Computed values

Calculations on a platinum-on-silver substitution in chalcopyrite silver indium sulfide (1 in 8) with GGA-PBEsol yield a net spin moment of the cell of 1.074 μB and a largest spin moment on one atom of 0.457 μB.

Calculations on silica (SiO2) (P6_322, no. 182) with PBE0@PBE yield a calculated widest gap near the Fermi level of 8.056 eV and a calculated gap between filled and empty levels of 8.056 eV. Experimentally, SiO2 (phase not stated) has a band gap of 9.0 eV (indirect).

Calculations on the (10-10) surface of TiCrSb2 (P-3m1) (14.0 Å film) with GGA-PBEsol yield a magnetic moment of 0.62 μB/atom.

Calculations on Ga2AlN3 (Immm, no. 71) with PBE0@PBE yield a calculated band gap of 3.27 eV. Experimentally, Ga2AlN3 (alloy, P63mc) has a band gap of 4.09 eV (film, photoluminescence peak).

With DFT-LDA, we obtain for a (11-20)-oriented SnGe2SeTe2 surface (P3m1, no. 156) (8.5 Å film) an ionization potential of 4.88 eV.

Calculations on a (010)-oriented Ga2AlAs3 surface (Cm, no. 8) (12.1 Å film) with HSE06@PBE yield a calculated band gap of 1.54 eV.

Calculations on MnTiS2Br2 (Pmm2, no. 25) with DFT-LDA yield a magnetic moment of 0.70 μB/atom.

With SevenNet-l3i5 (machine-learned potential), we obtain for ZrSnSi2O8 (Cm, no. 8) a volume of 23.3 Å³/atom.

With HSE06@PBE, we obtain for a (110)-oriented zinc-blende Si0.5Sn0.5 surface (8.6 Å film, hydrogen-capped) a calculated smallest direct gap of 1.833 eV.

With PBE+D3(BJ), we obtain for the (100) surface of Ga3As2Sb (I-4m2) (4.1 Å film) (remark: doubtful: it includes the strain energy of another functional's geometry) a surface energy of 0.63 J/m2.

With r2SCAN+D3(BJ)-ATM, we obtain for ZrPI (P3m1, no. 156) a static dielectric constant of 17.3.

With GGA-PBE, we obtain for ordered AlP0.5As0.5 (C2, no. 5) a lattice constant a of 5.618 Å, a lattice constant b of 5.613 Å, a lattice constant c of 5.620 Å, a density of 2.996 g/cm³, a mean distance to the nearest neighbour of 2.418 Å and a mean distance from As to its 4 nearest neighbours of 2.462 Å.

Calculations on a (11-20)-oriented HgZnSSe surface (R3m, no. 160) (4.1 Å film) with MACE-MPA-0 (machine-learned potential) yield a surface energy of 0.17 J/m2.

Calculations on a two-dimensional crystal of ScNbS4 (P2/m, no. 10) (2 layers) with rev-vdW-DF2 yield a density of states within about 0.2 eV of the Fermi level of 0.117 states/eV per atom.

Calculations on ordered Si0.75Ge0.25 (Fmm2, no. 42) with PET-MAD-S 1.6 (machine-learned potential) yield a volume of 21.9 Å³/atom.

With MACE-MPA-0 (machine-learned potential), we obtain for chromium diantimonide (CrSb2) (Pnnm, no. 58) a volume of 22.9 Å³/atom. In the lab, it shows a volume of 22.59 Å³/atom (diffraction).

Calculations on Si substituting for N (next to 3 Al and 3 Sc) in Sc2AlN3 (P-3m1) (8.33% Si) with PBE0 (remark: doubtful) yield a net spin moment of the cell of 0.250 μB and a largest spin moment on one atom of 0.061 μB.

Calculations on a (110)-oriented L21 TiRu2Al surface (4.3 Å film) with GGA-PBEsol yield a mean distance to the nearest neighbour of 2.471 Å, a distance between the film's outermost nuclei of 2.248 Å and a shortest distance between two atoms of 2.436 Å.

With HSE06 hybrid DFT, we obtain for a (010) slab of CdHg2Te3 (about 14 Å thick ({110} on the underlying cubic axes), with Se for the outermost Te) an electron affinity of 4.60 eV.

With HSE06@PBE, we obtain for a sheet of MoSeTe (P-3m1) (2 layers) a calculated smallest direct gap of 1.941 eV.

Calculations on hafnium diboride (HfB2) (Cmmm, no. 65) with GGA-PBE yield a density of states within about 0.4 eV of the Fermi level of 0.092 states/eV per atom, a Drude plasma energy (mean over directions) of 4.701 eV and a resistivity times mean free path, ρλ (mean over directions) of 21.75 10⁻¹⁶ Ω m².

Calculations on a (110)-oriented W3Mo4 surface (C2/m, no. 12) (8.6 Å film) with optB88-vdW yield a work function of 4.60 eV.

With GGA-PBEsol, we obtain for neutral scandium on the yttrium site (site 2 of 2) in Y2ScInN4 (R3m, no. 160) (32-atom cell, from the pure elements) a formation energy of -0.16 eV.

Calculations on a (11-20)-oriented rhombohedral cesium germanium bromide surface (4.0 Å film) with PBE+D3 (remark: doubtful: it includes the strain energy of another functional's geometry) yield a surface energy of 0.20 J/m2.